r²SCAN predicts that Tl2Hg3Se4 [C2/c] has an energy to give off solid Se of 0.59 eV per atom and a mass that the first step gives off as Se of 17.9 %.
r²SCAN+rVV10 gives ScCr₂N₃ [P3̄m1] a net moment of 0.00 μB/atom.
r²SCAN+rVV10 gives KCu2NbS4 [Ama2] a volume of 22.8 Å³/atom.
r²SCAN+U predicts that SrCoMnThO₆ [P1̄] has a calculated band gap of 1.49 eV.
r²SCAN predicts that LiY₂CuSe₄ [R3m] has an energy of formation of -1.69 eV/atom.
r²SCAN gives Bi2Mn2Te5 [P-3m1] a volume of 31.3 Å³/atom.
r²SCAN gives KNi₂P₂ [C2/m] a net moment of 0.00 μB/atom.
r²SCAN+U gives ferroferric oxide (Fe₃O₄) [Imma] an energy of formation of -1.63 eV/atom. When Fe3O4 (α, Fd-3m) is measured, the formation enthalpy is -1118.4 kJ/mol (298 K).
GGA-PBE predicts that CuTe₂I [P2₁/c] has a volume of 35.3 Å³/atom. When it is measured, the volume is 30.99 Å³/atom (diffraction).
r²SCAN gives Sc5N3S3 [Cm] a density of 3.52 g/cm³, an energy above competing phases of 148 meV/atom and a cohesive energy of 5.98 eV/atom.
r²SCAN gives platinum diarsenide (PtAs₂) [Pa3̄] a density of 10.56 g/cm³, an energy above competing phases of -328 meV/atom and a cohesive energy of 4.40 eV/atom. In experiments on it, the density is 10.58 g/cm³ (pyrite).
HSE06+D3 gives SrGeOSe₂ [P2₁2₁2₁] an energy of formation of -1.62 eV/atom.